DFT results

Calculations on manganese metasilicate clinopyroxene with optB86b-vdW yield a bulk modulus of 85 GPa. When MnSiO3 (P21/c) is measured, the bulk modulus is 102 GPa (clinopyroxene P21/c).

With GGA-PBE, we obtain for tephroite (manganese orthosilicate) a bulk modulus of 115 GPa. When Mn2SiO4 (Pnma) is measured, the bulk modulus is 128.8 GPa (olivine, single crystal, 298 K, adiabatic, Hill average of single-crystal constants, resonance).

Calculations on chalcopyrite silver gallium selenide (I-42d) with vdW-DF3-opt2 yield a bulk modulus of 55 GPa. In experiments on AgGaSe2 (I-42d), the bulk modulus is 65 GPa (chalcopyrite).

With r2SCANh, we obtain for lanthanum calcium oxyborate (Cm) a bulk modulus of 104 GPa.

With r2SCAN+rVV10, we obtain for cubic strontium fluoride (Fm-3m) a bulk modulus of 78 GPa. As measured, it has a bulk modulus of 74 GPa.

With LAK, we obtain for AlNb2C MAX phase (P63/mmc) a bulk modulus of 181 GPa. Measurements on it find a bulk modulus of 165 GPa (polycrystal, ultrasonic speeds of sound).

Calculations on B1 hafnium carbide with HSEsol yield a bulk modulus of 258 GPa. In the lab, it shows a bulk modulus of 241 GPa (298 K).

With MS2, we obtain for scheelite-type barium molybdate (I41/a) a bulk modulus of 61 GPa. When it is measured, the bulk modulus is 56 GPa (scheelite, high-pressure synchrotron powder X-ray diffraction).

Calculations on pyrochlore yttrium dititanate with r2SCANh yield a bulk modulus of 210 GPa. In experiments on Y2Ti2O7 (Fd-3m), the bulk modulus is 204 GPa (high-pressure X-ray diffraction).

With MS2, Reuss's bound, as under hydrostatic pressure, we obtain for cadmium orthosilicate (Fddd) a bulk modulus of 120 GPa. Experiment gives Cd2SiO4 (Fddd) a bulk modulus of 119.2 GPa (single crystal, 298 K, single-crystal X-ray diffraction in a diamond-anvil cell to 9.51 GPa).

Calculations on lithium azide (C2/m) with r2SCAN+rVV10 yield a bulk modulus of 43 GPa. Measurements on it find a bulk modulus of 19.1 GPa (equation of state).

Calculations on Mo2Zr Laves phase with r2SCANh yield a bulk modulus of 203 GPa. Experimentally, it has a bulk modulus of 200.4 GPa (C15 Laves, polycrystal, sample with 5% Mo, corrected for porosity, ultrasonic pulse-echo).